Within LDA, Si3GeO8 in Pmmm (+1% uniaxial strain along [100]) is found to have a directionally averaged hole effective mass (harmonic mean) of 1.259 m_0.
Within LAK, HfPdTe4 in P2/m is found to have an electronic density of states near the Fermi level (within about 0.2 eV) of 0.390 states/eV per atom.
Within PBEsol, MnNiSSe in R3m, #160 is found to have a calculated E$_{gap}$ of 0.0 eV.
Within PBEsol, a sheet of AlIn4GaTe3Se3 is found to have an average electron effective mass of 0.15 m_0.
dhcp Pd in P63/mmc was studied in optB88-vdW, where its electronic density of states near the Fermi level (within about 0.2 eV) equals 2.136 states/eV per atom.
Cd3SeTe2 in P3m1 (-3.6% uniaxial strain along [0001]) was studied in vdW-DF2 (remark: without LO-TO splitting), where its highest Γ-point phonon frequency equals 167 cm^-1.
H$_2$Na$_2$OS in Pm, #6 was studied in HSE06@PBE, where its calculated E$_{gap}$ equals 4.0 eV.
Within PBE, Te2Ta2S9 in Fdd2 is found to have an average electron effective mass of 1.22 m_0.
olivine lithium iron phosphate (-3% biaxial strain in the (001) plane, other dimensions held) was studied in r2SCAN (remark: not the ground state), where its net magnetic moment μ equals 0.6 μB/atom. Experimentally, unstrained LiFePO4 (orthorhombic olivine, Pnma) has a saturation moment per atom of 0.6286 μB (single crystal, in a saturating field, 5 K, pulsed-field magnetization).
Hg$_3$S$_5$SeZn$_3$ in P3m1, #156 (-1% biaxial strain in the (0001) plane) was studied in LAK, where its calculated E$_{gap}$ equals 0.2 eV.
Ga$_2$InN$_3$ in Cm, #8 (-1% biaxial strain in the (100) plane) was studied in PBE, where its calculated minimum direct energy gap equals 0.580 eV.
PtS$_2$ (platinum disulfide) in P$\bar{3}$m1, #164 was studied in LDA, where its lowest optical phonon frequency at Γ (imaginary shown as negative) equals 294.3 cm^-1.
ilmenite zinc metastannate (+3% biaxial strain in the (0001) plane) was studied in LDA, where its average electron effective mass equals 0.15 m_0.
Within optB88-vdW, MoC (molybdenum monocarbide) in P6$_3$/mmc, #194 (on the lattice of MoN) is found to have a calculated E$_{gap}$ of 0.0 eV. As measured, unstrained MoC (NaCl type, Fm-3m) has a band gap of 0 eV (a metal, no gap).
ordered In$_{0.5}$Ga$_{0.5}$P in P3m1, #156 (+1.8% shear strain between [1-100] and [11-20]) was studied in PBE, where its E$_{strained}$ − E$_{unstrained}$ equals 0.948 meV/atom and its shear stress equals 0.674 GPa.
Mn2SeTe in R3m (spins ferromagnetic) was studied in PBEsol, where its ΔH$_f$ equals 0.0 eV/atom.
Within LDA, hexagonal close-packed zirconium is found to have an electronic density of states near the Fermi level (within about 0.2 eV) of 1.032 states/eV per atom and a mean Fermi speed of 3.462 10⁵ m/s.
Within PBE, C$_2$Si$_5$ in R3m, #160 is found to have a V/N of 15 Å³ per atom.
Within PET-OMAD-S (machine-learned potential), Ga$_3$PSb$_2$ in P3m1, #156 (+2% uniaxial strain along [11-20]) is found to have a V/N of 26 Å³ per atom.
Within PBE+D3(BJ), CdGeS$_3$ in R3m, #160 (on the lattice of ZnGeS3) is found to have a ⟨d$_{NN}$⟩ of 2.481 angstrom and an average distance from the Cd site to its 3 nearest neighbors of 2.504 angstrom.
Within HSE06, ordered AlTe$_{0.25}$Se$_{0.25}$S$_{0.5}$ in P3m1, #156 (+1.5% biaxial strain in the (0001) plane, other dimensions held) is found to have a calculated minimum direct energy gap of 1.950 eV.
rutile WO2 in P42/mnm was studied in revPBE (remark: doubtful: it includes the strain energy of another functional's geometry), where its ΔH$_f$ equals -1.7 eV/atom. Experiment gives WO2 (P21/c) a formation enthalpy of -589.6 kJ/mol, or -2.037 eV/atom (298 K, Kubaschewski thermochemical tables).
MnNaO$_4$Pb in Cmcm, #63 was studied in PBE+U, where its cell length a equals 6.163 angstrom, its cell length b equals 9.649 angstrom and its unit-cell parameter c equals 7.415 angstrom.
Within revPBE, GaInN$_4$ScY in P2/m, #10 (+0.8% uniaxial strain along [100]) is found to have a calculated minimum direct energy gap of 0.329 eV.
Within MS2, TiGeSi in F222 is found to have an electronic density of states near the Fermi level (within about 0.2 eV) of 0.346 states/eV per atom.
Hg$_2$S$_6$SeZn$_5$ in R3m, #160 was studied in LDA, where its ΔH$_f$ equals -0.7 eV/atom.
AlIn3NSb3 in R3m was studied in PET-OMat-S+D3(BJ) (machine-learned potential), where its ΔH$_f$ equals 0.0 eV/atom.
Within LAK, C$_3$Hf$_3$PtSn in P3m1, #156 (at 6 GPa) is found to have an electronic density of states near the Fermi level (within about 0.2 eV) of 0.250 states/eV per atom.
Within rev-vdW-DF2, MnPTe3 in C2/m is found to have an electronic density of states near the Fermi level (within about 0.2 eV) of 0.754 states/eV per atom, a spin polarisation near the Fermi level of -4.52 % and a largest local magnetic moment (spin contribution) of 3.463 Bohr magnetons.
Within PBE+D3(BJ), NbPtS$_2$Se$_2$ in P2/m, #10 (on the lattice of VPtS2Se2) is found to have a ⟨d$_{NN}$⟩ of 2.464 angstrom and an average distance from the Nb site to its 6 nearest neighbors of 2.494 angstrom.
Within PET-OMat-S (machine-learned potential), AlCoMnSi in F$\bar{4}$3m, #216 (+1.5% uniaxial strain along [111], other dimensions held) (remark: without LO-TO splitting) is found to have a highest Γ-point phonon frequency of 356 cm^-1.
Within PBEsol, LuN in Fm-3m is found to have an isotropic aggregate V$_P$ of 5.782 km s⁻¹, a transverse acoustic velocity v$_T$ in polycrystalline form of 3.594 km s⁻¹ and a Debye characteristic temperature from elastic data of 502.1 K.